{"compound": "spinel CuCr₂Se₄", "method": "HSE", "net magnetic moment μ [μB/atom]": 0.81, "lab value": "saturation moment per atom 0.68 μB (5 K, magnetometry)"}